DFT results

We ran DFT (PBEsol) on a Mg2STe(11-20) slab (P3m1) (slab thickness = 4.3 Å) and found that its electron affinity is 3.18 eV.

When the (100) facet of Ta-V compound TaV (Cmmm) (slab thickness = 8.0 Å) is calculated with DFT (PBEsol) (remark: doubtful: it includes the strain energy of another functional's geometry), the surface energy per unit area is 2.61 J m-2.

When the Li-Au-Ga compound Li2AuGa (F-43m) is calculated with DFT-LDA, the average DOS within approximately ±0.4 eV of the Fermi level is 0.304 states/eV per atom.

When an alpha-quartz O2Si(0001) slab (slab thickness = 14.7 Å) is calculated with HSE06@PBE, the calculated Eg^dir is 5.556 eV. Experiment gives bulk O2Si (P42/mnm) an optical gap of 8.75 eV (single crystal, 290 K, optical absorption threshold).

When a trigonal LiNbO3(11-20) slab (slab thickness = 5.1 Å) is calculated with DFT (PBEsol), the electron affinity is 2.79 eV. When LiNbO3 (R3c) is measured, the electron affinity is 1.5 eV.

When the (010) surface of InAlN2 (Pna21) (10.0 Å film) is calculated with DFT (PBEsol), the electron affinity is 4.31 eV.

We ran r2SCAN meta-GGA on the (010) facet of gallium aluminum antimonide GaAl2Sb3 (Imm2) (slab thickness = 19.6 Å) (remark: doubtful: it includes the strain energy of another functional's geometry) and found that its surface energy per unit area is 0.68 J m-2.

We ran PET-OMat-S (machine-learned potential) on a neutral P-on-As antisite in Ga3P2As (P-4m2) (24-atom cell, from the pure elements) and found that its defect formation enthalpy ΔHf is -0.20 eV.

We ran rev-vdW-DF2 on a sheet of r-BN (R3m) (2 layers) (remark: doubtful) and found that its electron affinity is 1.44 eV. Experimentally, BN (cubic, F-43m) has an electron affinity of -0.3 eV.

We ran HSEsol on a wurtzite CdSe(10-10) slab (slab thickness = 11.1 Å) and found that its VBM depth below vacuum is 6.22 eV. In the lab, CdSe (P63mc) shows an ionisation energy of 6.65 eV.

We ran PBE+D4 on BaSr (Pm-3m) and found that its B0 is 9 GPa.

When GeNiPtSi (Pmc21) is calculated with MACE-MPA-0 (machine-learned potential) (remark: without LO-TO splitting), the top zone-centre optical mode is 357 cm-1.